r2SCAN meta-GGA gives MgZnO2 (Pmc2_1, orthorhombic) (+1% uniaxial strain along [100]) a V/N of 11.8 Å³/atom.
DFT (PBE) predicts that Ta3TiVC5 (I4mm, tetragonal) (+2.25% uniaxial strain along [001]) has a mean lateral strain ε_lat of -0.332 %.
DFT (PBEsol) predicts that ZnO (remark: without LO-TO splitting) has a maximum zone-center phonon frequency (no LO-TO splitting) of 530 cm^-1. In the lab, it shows a highest zone-centre phonon of 551.7 cm⁻¹ (single crystal, 10 K, inelastic neutron scattering).
PET-OMAD-S (machine-learned potential) predicts that GaAl2P3 (P3m1) (-1.5% biaxial strain in the (11-20) plane) has an E_strained − E_unstrained of 4.693 meV/atom and an average in-plane stress (σxx + σyy)/2 (tensile > 0) of -2.483 GPa.
DFT (PBEsol) gives Mg3MnO4 (C2/m, monoclinic) (+0.75% uniaxial strain along [001]) a largest local magnetic moment (spin contribution) of 4.044 μ_B, an E_strained − E_unstrained of 0.441 meV/atom and a σ (uniaxial, tension positive) of 1.924 GPa.
DFT (PBE) predicts that H-LaBO3 (P21/m) (remark: without LO-TO splitting) has a maximum zone-center phonon frequency (no LO-TO splitting) of 1234 cm^-1.
r2SCAN meta-GGA gives Ba2ZrNbO6 (Fm-3m, cubic) a V/N of 14.3 Å³/atom.
DFT (PBE) gives TiTaSi2 (R-3m, rhombohedral) (-1% biaxial strain in the (0001) plane) a strain component in the direction normal to (0001) of 1.433 %.
MACE-MPA-0 (machine-learned potential) gives Ba2ZrTiO6 (Pmm2) (-0.75% biaxial strain in the (001) plane) a V/N of 14.4 Å³/atom.
DFT (PBEsol) gives β-FeP4 (-3% biaxial strain in the (001) plane) an electron band mass of 0.59 m_0.
DFT (PBE) predicts that Sr2MnN2F2 (I4/mmm) (at 10 GPa) has a V/N of 13.3 Å³/atom.
HSE06@PBE gives PbGePAs (R3m, rhombohedral) (on the lattice of PbSnPAs) (remark: doubtful: the gap is so narrow that the bands may be crossed or inverted) a calculated band gap Eg of 0.03 eV.
PET-OMat-S (machine-learned potential) predicts that TaNb3As2Sb2 (Pmm2) has a lowest zone-center optical phonon frequency (negative if imaginary) of 56.29 cm^-1.
MACE-MPA-0 (machine-learned potential) predicts that TiGeSiO6 (P2) (-3% biaxial strain in the (001) plane) has an E_strained − E_unstrained of 12.26 meV/atom and an average in-plane stress (σxx + σyy)/2 (tensile > 0) of -3.868 GPa.
DFT (PBEsol) gives SnSiC2 (P-4m2, tetragonal) (+1% biaxial strain in the (100) plane, other dimensions held) an E_strained − E_unstrained of 3.389 meV/atom and an average in-plane stress (σxx + σyy)/2 (tensile > 0) of 4.254 GPa.
optB88-vdW predicts that PbSnTi2O6 (P4/mmm, tetragonal) (on the lattice of PbSnZr2O6) (remark: doubtful) has an electron band mass of 0.77 m_0.